## Ti2PdZn (P4/mmm), +2% biaxial strain in the (001) plane
PBEsol results
remark: without LO-TO splitting
highest phonon wavenumber at q = 0 (without LO–TO splitting): 260 cm⁻¹

## WS2 (P6_3/mmc), -1.2% biaxial strain in the (0001) plane
PET-MAD-S 1.6+D3(BJ) (machine-learned potential) results
remark: without LO-TO splitting
highest phonon wavenumber at q = 0 (without LO–TO splitting): 426 cm⁻¹
measured: unstrained WS2 (P63/mmc): highest zone-centre phonon = 438.3 cm⁻¹ (powder, 300 K, infrared reflectance)

## NbN (Fm-3m)
PBEsol results
remark: without LO-TO splitting
highest phonon wavenumber at q = 0 (without LO–TO splitting): 409 cm⁻¹

## CsPt2Te3 (R-3m)
PET-OMat-S+D3(BJ) (machine-learned potential) results
remark: without LO-TO splitting
highest phonon wavenumber at q = 0 (without LO–TO splitting): 186 cm⁻¹

## hcp Ru (P6_3/mmc), -2.4% biaxial strain in the (11-20) plane
MACE-MPA-0 (machine-learned potential) results
remark: without LO-TO splitting
highest phonon wavenumber at q = 0 (without LO–TO splitting): 257 cm⁻¹

## cubic SrTiO3, +0.75% shear strain between [110] and [001]
rigid-ion Morse (force field) results
remark: without LO-TO splitting
highest phonon wavenumber at q = 0 (without LO–TO splitting): 694 cm⁻¹
measured: unstrained SrTiO3 (cubic perovskite, Pm-3m): highest zone-centre phonon = 546 cm⁻¹ (earlier experimental reports)

## SnSeTe, 2D sheet, on the lattice of MoSeTe
PBE results
remark: without LO-TO splitting
highest phonon wavenumber at q = 0 (without LO–TO splitting): 179 cm⁻¹

## Li2CdPb (Fm-3m)
PBE+D3 results
remark: without LO-TO splitting
highest phonon wavenumber at q = 0 (without LO–TO splitting): 280 cm⁻¹

## NiSi2 (Fm-3m)
r2SCAN results
remark: without LO-TO splitting
highest phonon wavenumber at q = 0 (without LO–TO splitting): 334 cm⁻¹

## Ge2Si3C3Sn2 (P3m1)
MACE-MPA-0 (machine-learned potential) results
remark: without LO-TO splitting
highest phonon wavenumber at q = 0 (without LO–TO splitting): 663 cm⁻¹

## YGaAl2N4 (C2/m)
PBEsol results
remark: without LO-TO splitting
highest phonon wavenumber at q = 0 (without LO–TO splitting): 702 cm⁻¹

## GeSbSe (Pnna)
PET-OMAD-S+D3(BJ) (machine-learned potential) results
remark: without LO-TO splitting
highest phonon wavenumber at q = 0 (without LO–TO splitting): 299 cm⁻¹

## AgBr (Fm-3m)
PET-OMat-S (machine-learned potential) results
remark: without LO-TO splitting
highest phonon wavenumber at q = 0 (without LO–TO splitting): 70 cm⁻¹
measured: highest zone-centre phonon = 79 cm⁻¹ (290 K, far-infrared reflection)

## NiGa2SnO6 (P-6m2)
CHGNet 0.3.0 (machine-learned potential) results
remark: without LO-TO splitting
highest phonon wavenumber at q = 0 (without LO–TO splitting): 699 cm⁻¹

## Ag3Bi (Pm-3m)
PET-OMAD-S (machine-learned potential) results
remark: without LO-TO splitting
highest phonon wavenumber at q = 0 (without LO–TO splitting): 126 cm⁻¹

## ScInN2 (R-3m)
LDA results
remark: without LO-TO splitting
highest phonon wavenumber at q = 0 (without LO–TO splitting): 594 cm⁻¹

## ZrCl4 (P2/c), -1.2% biaxial strain in the (001) plane
PBE+D3(BJ) results
remark: without LO-TO splitting
highest phonon wavenumber at q = 0 (without LO–TO splitting): 397 cm⁻¹

## Na3AlGeSe (Ima2)
SevenNet-0+D3(BJ) (machine-learned potential) results
remark: without LO-TO splitting
highest phonon wavenumber at q = 0 (without LO–TO splitting): 352 cm⁻¹

## PbSe, 2D sheet, -1% uniaxial strain in its plane, at right angles to a shortest lattice vector
GFN1-xTB (tight binding) results
remark: without LO-TO splitting
highest phonon wavenumber at q = 0 (without LO–TO splitting): 199 cm⁻¹

## L12 ScAl3, +1.5% biaxial strain in the (001) plane, other dimensions held
PET-OMat-S (machine-learned potential) results
remark: without LO-TO splitting
highest phonon wavenumber at q = 0 (without LO–TO splitting): 320 cm⁻¹

## InGaP2 (Pmn2_1), -2.25% biaxial strain in the (001) plane, other dimensions held
PBE results
remark: without LO-TO splitting
highest phonon wavenumber at q = 0 (without LO–TO splitting): 373 cm⁻¹
measured: unstrained InGaP2 (alloy, F-43m): highest zone-centre phonon = 372 cm⁻¹ (infrared transmission)

## Ti3Nb2N5 (R-3m)
SevenNet-0 (machine-learned potential) results
remark: without LO-TO splitting
highest phonon wavenumber at q = 0 (without LO–TO splitting): 593 cm⁻¹

## Si2GeSn (P3m1)
r2SCAN results
remark: without LO-TO splitting
highest phonon wavenumber at q = 0 (without LO–TO splitting): 388 cm⁻¹

## Al4As3P (P-43m)
SCAN results
remark: without LO-TO splitting
highest phonon wavenumber at q = 0 (without LO–TO splitting): 400 cm⁻¹